Computed values

antifluorite Ca<sub>2</sub>Sn, +2% uniaxial strain along [001], other dimensions held by DD-RSH-CAM -> calculated E<sub>gap</sub> 1.0 eV [experiment: unstrained Ca2Sn (PbCl2 type, Pnma): band gap = 0.9 eV]
EuSi<sub>2</sub> in No. 139 by PBEsol -> calculated E<sub>gap</sub> 0.0 eV
orthorhombic NiSi in No. 62 by HSE12 -> calculated E<sub>gap</sub> 0.0 eV [experiment: band gap = 0 eV (a metal, no gap)]
ordered GaAs<sub>0.8</sub>Sb<sub>0.2</sub> in No. 119 by WC (remark: doubtful: the gap is so narrow that the bands may be crossed or inverted) -> calculated E<sub>gap</sub> 0.0 eV
SiCN<sub>2</sub> in No. 31, +2% biaxial strain in the (001) plane by DD-r2SCANH -> calculated E<sub>gap</sub> 3.4 eV
IrRhPt<sub>10</sub> in No. 139, -1.5% biaxial strain in the (001) plane by HSE06 -> calculated E<sub>gap</sub> 0.0 eV
Ba<sub>2</sub>ZnIn in No. 123 by LAK -> calculated E<sub>gap</sub> 0.0 eV
SnGe5N8 in F-43m, +1.6% biaxial strain in the (001) plane by PBEsol -> calculated E<sub>gap</sub> 1.5 eV